Simulation summary

Zn2Cd3HgO6 [P1]
functional: DFT-r2SCAN
ΔEf: -1.2 eV/atom

BaCuAlSi2 [I-4m2]
functional: DFT-r2SCAN
volume per atom: 20 Å³ per atom

InGaPBi [P3m1]
functional: DFT-r2SCAN
volume per atom: 29 Å³ per atom

MnFe2In [Fm-3m]
functional: DFT-r2SCAN
remark: not the ground state
ΔEf: 0.3 eV/atom

AgCuCdSiSe4 [I-4], uniaxial ε_[110] = +3.6%, ε⊥ = 0
functional: DD-r2SCANH
computed minimum vertical band gap: 1.239 eV

rocksalt vanadium(IV) carbide, applied [110]–[001] shear of +2.25%
functional: GW (G0W0@PBE)
computed band gap Eg: 0.0 eV
expt.: unstrained VC (NaCl type, Fm-3m): band gap 0 eV (a metal, no gap)

La6SbAs3Se2 [C2]
functional: PET-OMAD-S (machine-learned potential)
volume per atom: 29 Å³ per atom

PtPd3Ge2Si2 [Amm2]
functional: BLYP
computed band gap Eg: 0.0 eV

Ca4Mg [I4/m]
functional: DFT-r2SCAN
volume per atom: 39 Å³ per atom

HfZrLiZn [P4mm]
functional: r2SCAN+SOC
volume per atom: 18 Å³ per atom

ordered W0.5Mo0.5S2 [Amm2]
functional: r2SCAN+D3(BJ)
a-axis lattice constant: 3.176 angstrom
cell parameter along the b axis: 12.55 angstrom
c-axis length: 5.482 angstrom
density: 6.204 g/cm3
avg. NN distance rNN: 2.399 angstrom

cubic strontium ferrate(IV)
functional: DFT-r2SCAN
average DOS within approximately ±0.2 eV of the Fermi level: 0.164 states/eV per atom
spin polarisation in the vicinity of the Fermi level: 14.19 %
maximum spin magnetic moment on a single atom: 3.291 Bohr magnetons
expt.: ordered moment 2.96 μB (for Fe, at 2 K, by neutron diffraction, on a single crystal)

Ag2HfBr6 [P-31m]
functional: r2SCAN+D3(BJ)
volume per atom: 29 Å³ per atom

BaMn2Sb2 [I4/mmm], uniaxial ε_[100] = +3%, ε⊥ = 0
functional: DFT-HSE06
remark: not the ground state; doubtful
E_strained − E_unstrained: 6.843 meV atom⁻¹
axial stress under uniaxial loading (tensile positive): 2.415 GPa

TaNbMo [I4/mmm]
functional: SevenNet-0 (machine-learned potential)
bulk modulus B0: 215 GPa
expt.: TaNbMo (bcc, Im-3m): bulk modulus 174 GPa (polycrystal, as laser-clad deposit, some gas porosity)

LaTiNiAs2 [I-4m2]
functional: PET-OMat-S (machine-learned potential)
frequency of the lowest Γ-point optical mode (negative values denote imaginary frequencies): 73.82 cm^-1

Te4Sb3AsCl4 [Cm], biaxially strained by -2% in the (001) plane
functional: rVV10
E_strained − E_unstrained: 3.177 meV atom⁻¹
half-trace of the in-plane stress tensor (compression negative): -0.808 GPa

In4AuSb5 [Imm2], lattice fixed to that of In4GaSb5
functional: r2SCAN+SOC
average DOS within approximately ±0.2 eV of the Fermi level: 0.455 states/eV per atom

Rb2TaNbO6 [Imm2]
functional: SOGGA
electron effective mass m*: 0.53 m_0

HfZrSnS6 [Cm]
functional: GW (G0W0@r2SCAN)
computed band gap Eg: 1.7 eV

ordered MoGe0.5Si1.5 [Amm2]
functional: SevenNet-l3i5 (machine-learned potential)
bulk modulus B0: 200 GPa

MgCdSn2P4 [I-4]
functional: DFT-PBEsol
electron effective mass m*: 0.09 m_0

Ta6O [C2/m], biaxially strained by +2.4% in the (001) plane
functional: SevenNet-0 (machine-learned potential)
volume per atom: 17 Å³ per atom

BSiPN4 [R3], biaxially strained by +3% in the (10-10) plane
functional: DFT-r2SCAN
volume per atom: 12 Å³ per atom

Zn3Se2Te [P3m1]
functional: DFT-PBEsol
second-order elastic constant C13: 33.69 GPa
second-order elastic constant C33: 114.9 GPa
second-order elastic constant C44: 21.57 GPa
Poisson's ratio (Hill): 0.306
longitudinal wave speed cL in a polycrystal: 4.116 km/s
transverse elastic wave velocity in the polycrystal: 2.178 km/s

A15 V3Sn, uniaxially strained by -1% along [110]
functional: DFT-r2SCAN
volume per atom: 15 Å³ per atom
expt.: unstrained V3Sn (Pm-3n): volume 15.39 Å³/atom (diffraction)

SP2O6F2 [P-3]
functional: rVV10
remark: without LO-TO splitting
highest phonon wavenumber at q = 0 (without LO–TO splitting): 983 cm^-1

RhNiIn2 [Fm-3m]
functional: DFT-HSE06
computed band gap Eg: 0.0 eV

TaNiAl [P-6m2]
functional: r2SCAN+rVV10
average DOS within approximately ±0.2 eV of the Fermi level: 0.794 states/eV per atom
average Fermi velocity: 2.380 10⁵ m/s

W2AlGaS8 [Cm], applied [010]–[100] shear of +6.75%
functional: DFT-PBEsol
average DOS within approximately ±0.4 eV of the Fermi level: 0.199 states/eV per atom
E_strained − E_unstrained: 12.03 meV atom⁻¹
τ_shear: 3.128 GPa

Cr2In [I4/mmm]
functional: vdW-DF3-opt1
average DOS within approximately ±0.2 eV of the Fermi level: 0.892 states/eV per atom
average Fermi velocity: 2.937 10⁵ m/s

Ca2SnS3 [P-3m1]
functional: optB88-vdW
remark: without LO-TO splitting
highest phonon wavenumber at q = 0 (without LO–TO splitting): 299 cm^-1